DFT results

* CdSiN2 (P3m1), at 3 GPa: DFT (PBE) computed band gap 0.0 eV
* GeMn2O4 (Fd-3m): SevenNet-l3i5 (machine-learned potential) (remark: not the ground state; without LO-TO splitting) top optical phonon 660 cm⁻¹
* HfPtS4 (P2/m): PBE+D3(BJ) computed smallest direct gap 0.915 eV
* Rb2Ag2SiGeO6 (C2), lattice parameters set to K2Ag2SiGeO6 values: DFT (PBEsol) mean distance to the nearest neighbour 1.935 Å, mean distance from the Rb site to its first shell of neighbours 2.765 Å
* WNb (Pm-3m): DFT (PBE) volume 17 Å³ per atom
* MnZnSe2 (P3m1), under biaxial strain of -0.8% in the (11-20) plane: DFT (PBEsol) net moment 1.2 μB per atom
* Pt2Ni2GeSi3 (Pm): DFT (PBE) (remark: doubtful: it includes the strain energy of another functional's geometry) energy of formation -0.5 eV per atom
* K2HgO2 (I4/mmm): WC computed band gap 2.2 eV
* ZrCuPb2 (P4/nmm): PET-OMat-S (machine-learned potential) elastic constant C44 2.96 GPa, Poisson's ratio (Hill average) 0.418, longitudinal speed of sound in a polycrystal 2.972 km/s, transverse speed of sound in a polycrystal 1.114 km/s, elastic Debye temperature 134.1 K
* rhombohedral LaAlO3 (R-3c), under biaxial strain of +3% in the (11-20) plane: DFT (PBEsol) mean electron mass 0.57 electron masses
* CaPt5 (P6/mmm): DFT (PBEsol) density of states within about 0.2 eV of the Fermi level 0.580 states/eV per atom
* RuPtGeSi (P21), under biaxial strain of +3% in the (010) plane: PET-OMat-S (machine-learned potential) volume 15 Å³ per atom
* ZrSi (P63/mmc), under biaxial strain of -1.6% in the (0001) plane: DFT (PBEsol) lattice constant c 6.900 Å, density 5.030 g/cm³, mean distance to the nearest neighbour 2.715 Å, shortest distance from Si to its first shell of neighbours 2.715 Å, longest distance from Si to its first shell of neighbours 2.715 Å, strain normal to the (0001) plane 1.436 % [experiment: unstrained ZrSi (B27 orthorhombic, Pnma): density = 5.56 g/cm³]
* tetragonal SrWO4: MACE-MPA-0 (machine-learned potential) volume 15 Å³ per atom
* TaW (Cmmm): DFT (r2SCAN) lowest optical phonon at the zone centre (negative if imaginary) 143.0 cm⁻¹
* Sb2SeTe2, sheet: hybrid DFT (HSE06) (remark: doubtful) electron affinity 4.5 eV
* SnSi3Ge4 (Pmm2), under biaxial strain of -1.5% in the (001) plane: GFN1-xTB (tight binding) volume 24 Å³ per atom
* Ba2AgAuBi2 (P-6m2): PET-OMat-S (machine-learned potential) shear modulus (Hill average) 19.38 GPa, Young's modulus (Hill average) 48.78 GPa, elastic constant C11 78.68 GPa, elastic constant C12 28.78 GPa, elastic constant C13 18.94 GPa, elastic constant C33 37.26 GPa
* HfZrN2 (P4/mmm): DFT (LDA) density of states within about 0.2 eV of the Fermi level 0.308 states/eV per atom, mean Fermi velocity 10.13 10⁵ m/s
* ScIn2GaO6 (R3): DFT (PBE) volume 12 Å³ per atom
* rhombohedral Sb (R-3m), +1% biaxial strain in the (0001) plane: WC (remark: doubtful: the k-mesh, or the interpolation on it, may be too coarse) density of states within about 0.2 eV of the Fermi level 0.067 states/eV per atom
* Ba2ZrTiO6 (P4mm), under biaxial strain of -1.5% in the (001) plane: DFT (PBEsol) static permittivity 40
* Si2N2O (Cmc21), +2.4% uniaxial deformation along [100], cell otherwise fixed: HSE06@PBE computed band gap 6.3 eV
* SrTiO3 (Imma): BLYP computed band gap 2.0 eV [experiment: SrTiO3 (perovskite): band gap = 3.2 eV (indirect, approximate)]
* Ti3VSi3Ge (Pm), under biaxial strain of +1% in the (010) plane: DFT (PBE) density of states within about 0.2 eV of the Fermi level 0.628 states/eV per atom
* LaAl2GaO6 (R3): DFT (PBEsol) energy of formation -2.8 eV per atom
* GeSnSSe (R3m), under biaxial strain of +2% in the (0001) plane: DFT (PBEsol) (remark: doubtful: the gap is so narrow that the bands may be crossed or inverted) computed smallest direct gap 0.133 eV
* Ba2MgCl4I2 (I4/mmm): MACE-MPA-0 (machine-learned potential) lowest optical phonon at the zone centre (negative if imaginary) -52.07 cm⁻¹
* rocksalt GdN, under biaxial strain of +0.5% in the (110) plane: PET-OMat-S (machine-learned potential) (remark: without LO-TO splitting) top optical phonon 76 cm⁻¹
* NbZrTa2Si8 (Amm2): DFT (r2SCAN) volume 15 Å³ per atom
* CsLuC2O6 (C2/c): DFT (PBEsol) lowest optical phonon at the zone centre (negative if imaginary) 32.18 cm⁻¹, mean electronic relative permittivity 2.851, long-wavelength refractive index (mean over directions) 1.688
* La2IrIn8 (P4/mmm), +3.6% biaxial strain in the (001) plane: vdW-DF-cx volume 26 Å³ per atom [experiment: unstrained La2IrIn8 (P4/mmm): volume = 24.79 Å³/atom (293 K, diffraction)]